Calculated properties

GFN1-xTB (tight binding) predicts that Al3PAs2 (No. 119) (remark: without LO-TO splitting) has a highest zone-center phonon frequency of 401 cm-1. DFT (r2SCAN) predicts that VZrO4 (No. 26) (treated as non-magnetic) has a volume of 17.4 Å³/atom. DFT-PBE gives AlGaBN3 (No. 20) a volume of 9.2 Å³/atom. MACE-MPA-0+D3(BJ) (machine-learned potential) predicts that Al3YO6 (No. 148) (remark: without LO-TO splitting) has a highest zone-center phonon frequency of 685 cm-1. DFT-PBEsol predicts that GdS (Fm-3m) has a density of states within about 0.4 eV of the Fermi level of 0.851 states/eV per atom and a largest spin moment on one atom of 6.723 μB. GFN1-xTB (tight binding) predicts that aluminum arsenide (AlAs) (-1.5% (001) biaxial strain) has an energy relative to the unstrained cell of 2.448 meV/atom and a mean in-plane stress, positive in tension of -1.253 GPa. DFT-PBEsol gives vacancy-ordered double perovskite Rb2PtCl6 (Fm-3m) (remark: without LO-TO splitting) a highest zone-center phonon frequency of 339 cm-1. In the lab, NaH2N (Fddd) shows a = 8.949, b = 10.456, c = 8.061 Å (on the paper's own axes). In the lab, unstrained NaH2N (Fddd) shows a density of 1.35 g/cm³. DFT-PBEsol gives α-NaH2N (No. 70) (+1.5% [001] uniaxial strain) a lattice constant a of 7.770 Å, a lattice constant b of 8.976 Å, a lattice constant c of 10.29 Å, a density of 1.445 g/cm³, a mean distance to the nearest neighbour of 1.381 Å and a shortest distance from N to its first shell of neighbours of 1.035 Å. DFT-PBEsol predicts that Sc2PCl3 (P4/mmm) (+3% uniaxial strain along [110]) has a computed band gap of 0.00 eV. In the lab, unstrained PbCu2O2 (C2/c) shows a band gap of 1.7 eV (powder, optical measurement). revPBE+D3(BJ) predicts that PbCu2O2 (No. 15) (-2.25% (001) biaxial strain) has a computed band gap of 0.57 eV. DFT (LDA) gives Cr4InAuSe8 (No. 216) (remark: doubtful: it includes the strain energy of another functional's geometry) a formation energy of -0.33 eV/atom. HSE06@PBE gives GeSi11 (No. 5) a computed smallest direct gap of 1.227 eV. DFT-PBE gives Sn2PbSi5 (Pm) (+3.6% biaxial strain in the (001) plane, other dimensions held) a density of states within about 0.2 eV of the Fermi level of 0.048 states/eV per atom, an energy relative to the unstrained cell of 27.62 meV/atom and a mean in-plane stress, positive in tension of 4.283 GPa. PET-OMat-S (machine-learned potential) predicts that a two-dimensional structure of TaZrHf2Se8 (in-plane uniaxial ε = +1%, ⊥ shortest lattice translation) has an energy relative to the unstrained cell of 0.803 meV/atom and a uniaxial stress, positive in tension of 0.639 N/m. DFT-PBEsol gives indium bismuthide (InBi) (No. 71) (+0.5% [100] uniaxial strain) a density of states within about 0.2 eV of the Fermi level of 0.441 states/eV per atom, a mean Fermi velocity of 11.48 10⁵ m/s and a uniaxial stress, positive in tension of 0.447 GPa. optB88-vdW predicts that phase III sodium sulfate has a computed smallest direct gap of 5.122 eV. DFT-PBE predicts that RuNbO4 (Cmmm) (+0.8% biaxial strain in the (100) plane) has a computed band gap of 0.00 eV. Measurements on unstrained Ge (4-layer polytype, P63/mmc) find a highest zone-centre phonon of 299 cm⁻¹ (powder, Raman). GFN1-xTB (tight binding) predicts that hexagonal-diamond germanium (No. 194) (-1.6% (10-10) biaxial strain) (remark: without LO-TO splitting) has a highest zone-center phonon frequency of 241 cm-1. DFT (r2SCAN) predicts that Y5Si3C (No. 193) (remark: doubtful: the average over energy may be far from the value at the Fermi level itself, and can even change the other way) has a density of states within about 0.4 eV of the Fermi level of 0.497 states/eV per atom. DFT-PBEsol gives MnBe2 (No. 194) (+1.6% biaxial strain parallel to (0001), zero out-of-plane strain) a mean distance to the nearest neighbour of 2.170 Å, a shortest distance from Mn to its first shell of neighbours of 2.401 Å and a longest distance from Mn to its first shell of neighbours of 2.557 Å. PBE+D3(BJ) gives Al3InSb4 (No. 25) (-0.75% (100) biaxial strain) an energy relative to the unstrained cell of 1.113 meV/atom and a mean in-plane stress, positive in tension of -0.781 GPa. r2SCAN+rVV10 gives Sc2YLaO6 (No. 164) ([11-20], [0001] shear strain component = +5.4%) a mean electron effective mass of 0.93 m_e. Measurements on unstrained MnSi (B20, P213) find a saturation moment per atom of 0.2 μB (spontaneous moment per Mn; helimagnetic in zero field). LAK gives B20 manganese monosilicide (No. 198) (+3% [110] uniaxial strain) a net magnetic moment of 1.05 μB/atom. DFT-PBEsol predicts that neodymium oxybromide (NdOBr) (No. 67) has a net magnetic moment of 0.00 μB/atom. Experimentally, NaBr (NaCl type, Fm-3m) has a density of 3.21 g/cm³. DFT-PBEsol gives CsCl-type sodium bromide a density of 3.498 g/cm³, a mean distance to the nearest neighbour of 3.166 Å, a lattice constant a of 3.655 Å and a shortest distance from Na to another atom of 3.166 Å. PET-MAD-S 1.6 (machine-learned potential) gives TiZrBa2O6 (No. 25) (+2% (001) biaxial strain) an energy relative to the unstrained cell of 10.77 meV/atom and a mean in-plane stress, positive in tension of 5.977 GPa. LAK predicts that a two-dimensional structure of TiZrHf2S8 has a hole mass (harmonic mean over directions) of 0.272 m_e. LAK predicts that WMo2GeSi5 (Cm) has a density of states within about 0.2 eV of the Fermi level of 0.066 states/eV per atom. revPBE gives GaInMn6C2 (No. 123) a net magnetic moment of 0.98 μB/atom. DFT (r2SCAN) gives InScYN3 (No. 12) ([010], [001] shear strain component = +2.25%) a computed band gap of 1.63 eV. GW (G0W0 from PBE) gives GeSiO4 (No. 65) ([001], [010] shear strain component = +1.5%) a computed band gap of 5.05 eV. DFT-PBE gives SnSi2CGe2 (No. 156) a formation energy of 0.55 eV/atom.